DFT results

PBEsol predicts that Cu$_2$NiAg [R3m] (remark: doubtful) has a unit cell dimension c of 25.16 Å. r2SCAN predicts that Cd$_5$ZnSSe$_5$ [Cm] (-1.2% [010] uniaxial strain) has a volume per atom of 27 Å^3/atom. MACE-MPA-0 (machine-learned potential) gives CdHgZnSe$_3$ [Imm2] (-1.5% [100] uniaxial strain) a ΔE vs. the undeformed cell of 0.885 meV atom⁻¹ and a uniaxial stress (tension positive) of -0.671 GPa. AM05 gives In$_4$GaN$_5$ [R-3m] a calculated lowest direct bandgap of 0.357 eV. Measurements on Ga0.2In0.8N (alloy, P63mc) find a band gap of 0.98 eV (film, 10 K, photoluminescence). PET-OMat-S (machine-learned potential) gives K$_2$CuSbCl$_6$ [Fm-3m] a volume per atom of 28 Å^3/atom. PBEsol predicts that AuGa$_3$ [Amm2] ((001)-plane biaxial strain: +4.5%) (remark: doubtful) has a ΔE vs. the undeformed cell of 12.26 meV atom⁻¹. PBE gives SiGeO$_4$ [Pnc2] an electron effective mass m* of 0.30 m_e. PBE gives Zr$_2$Ru$_5$FeB$_2$ [P4/mbm] a formation energy of -0.5 eV per atom. MACE-MPA-0 (machine-learned potential) gives B20 MnSi [P213] (-0.8% uniaxial strain along [111]) a volume per atom of 12 Å^3/atom. In experiments on unstrained MnSi (P213), the volume is 11.82 Å³/atom (diffraction). r2SCAN predicts that NiAg [R-3m] (remark: doubtful: it includes the strain energy of another functional's geometry) has a formation energy of 0.3 eV per atom. WC predicts that Au$_2$O$_3$Cl [R-3m] has a volume per atom of 16 Å^3/atom. PBE+D3 predicts that MgCd3Zn4O8 [Pm] (+2.25% uniaxial strain along [001]) has a calculated lowest direct bandgap of 0.336 eV. PBE gives Co$_2$IrNiAs$_2$ [P-62m] ((0001)-plane biaxial strain: +2%) a net spin moment of 0.2 μ_B/atom. PBE predicts that MgZn$_5$O$_6$ [Cm] (+2.4% [100] uniaxial strain) has a volume per atom of 12 Å^3/atom. PBE gives Ag$_5$CuSn$_2$ [Pmm2] (remark: without LO-TO splitting) a highest phonon wavenumber at q = 0 (without LO–TO splitting) of 151 cm-1. GFN1-xTB (tight binding) predicts that 2H-SiGe (under biaxial strain of +3.6% in the (0001) plane, other dimensions fixed) has a ΔE vs. the undeformed cell of 30.10 meV atom⁻¹ and an average in-plane stress (σ$_{xx}$ + σ$_{yy}$)/2 (tensile > 0) of 5.124 GPa. PET-OMat-S+D3(BJ) (machine-learned potential) gives GaB$_3$N$_2$P$_2$ [Imm2] (remark: without LO-TO splitting) a highest phonon wavenumber at q = 0 (without LO–TO splitting) of 1166 cm-1. LDA predicts that NaNCO [R3m] (+0.8% [0001] uniaxial strain) has a volume per atom of 13 Å^3/atom. Experimentally, unstrained NaNCO (R3m) has a volume of 13.93 Å³/atom (diffraction). PBEsol gives a sheet of SnCuO2 a lowest zone-center optical phonon frequency (negative if imaginary) of 153.4 cm-1. PBE+D3(BJ) gives In$_4$GaP$_5$ [Imm2] (-1.5% [001] uniaxial strain) a calculated band gap of 0.8 eV. When unstrained Ga0.2In0.8P (alloy, F-43m) is measured, the band gap is 1.54 eV (single crystal, 300 K, direct, absorption). LDA predicts that PtNi$_3$Si$_4$ [R3] has a volume per atom of 12 Å^3/atom. MACE-MPA-0 (machine-learned potential) predicts that W$_6$AlSiC$_4$ [P-6m2] has a volume per atom of 12 Å^3/atom. PBEsol gives Ba$_3$HfSn$_2$O$_9$ [P4/mmm] (+1% [110] uniaxial strain) (remark: doubtful) a harmonic mean of the directional hole effective masses of 1.824 m_e. PBE+U gives Co$_2$TlF$_6$ [P1] a net spin moment of 0.0 μ_B/atom.